In4Ga3As7 (R3m, #160), using the In4Ga3Sb7 cell parameters
functional: r²SCAN+D3(BJ)
calculated band gap: 0.00 eV

fluorite-type CoSi2
functional: PET-OMat-S (machine-learned potential)
shear modulus (Hill average): 79.50 GPa
Young's modulus (Hill average): 207.6 GPa
elastic constant C11: 253.6 GPa
elastic constant C12: 139.9 GPa
elastic constant C44: 99.53 GPa
measured: Young's modulus 160 GPa, C11 225 GPa (single crystal, 298 K, ultrasonic), C12 138 GPa (single crystal, 298 K, ultrasonic), C44 84 GPa (single crystal, 298 K, ultrasonic)

Zr3Nb2Cr3N8 (Pm, #6)
functional: MACE-MPA-0 (machine-learned potential)
remark: without LO-TO splitting
highest zone-center phonon: 500 cm⁻¹

Mg2AsI (P3m1, #156), -2.25% biaxial strain parallel to (10-10)
functional: PBEsol
lattice constant c: 7.019 Å
density: 4.074 g/cm³
mean distance to the nearest neighbour: 2.656 Å
shortest distance from I to its first shell of neighbours: 2.777 Å
longest distance from I to its first shell of neighbours: 3.064 Å
strain normal to the (10-10) plane: 1.310 %

Zn2SnGeO6 (R3, #146)
functional: rigid-ion Morse (force field)
volume: 10.2 Å³ per atom

NiClI (R3m), at 2 GPa
functional: LDA
lowest optical phonon at the zone centre (negative if imaginary): 120.3 cm⁻¹

ordered Sc0.8In0.2N (R-3m, #166), -1.6% biaxial strain parallel to (0001)
functional: PBEsol
volume: 11.2 Å³ per atom

Ni3Cu3Sn2 (Amm2, #38), +1.2% biaxial strain parallel to (100)
functional: RPBE
density of states within about 0.2 eV of the Fermi level: 0.576 states/eV per atom

SrPbTi2O6 (I-42m)
functional: PBEsol
remark: doubtful
electron effective mass: 0.62 electron masses

NaCl-type LaSe, pressurized to 6 GPa
functional: PBE
volume: 26.4 Å³ per atom
measured: LaSe (Fm-3m) at ambient pressure: volume 27.82 Å³/atom (diffraction)

MgH2O2, 2D form
functional: PBEsol+U
electron effective mass: 0.73 electron masses

MoSSe (P-6m2, #187)
functional: LDA
formation energy: -0.90 eV per atom

BaPbHf2O6 (Amm2, #38)
functional: SevenNet-0 (machine-learned potential)
formation energy: -3.01 eV per atom

BiCuSeO (P4/nmm), at 8 GPa
functional: PBE
lowest optical phonon at the zone centre (negative if imaginary): 66.31 cm⁻¹

Ta2NbW2C5 (C2/m, #12), under uniaxial strain of +1.5% in the [001] direction
functional: r2SCAN
volume: 11.0 Å³ per atom

Co3NiSi8 (I4/mmm, #139)
functional: GFN1-xTB (tight binding)
volume: 13.9 Å³ per atom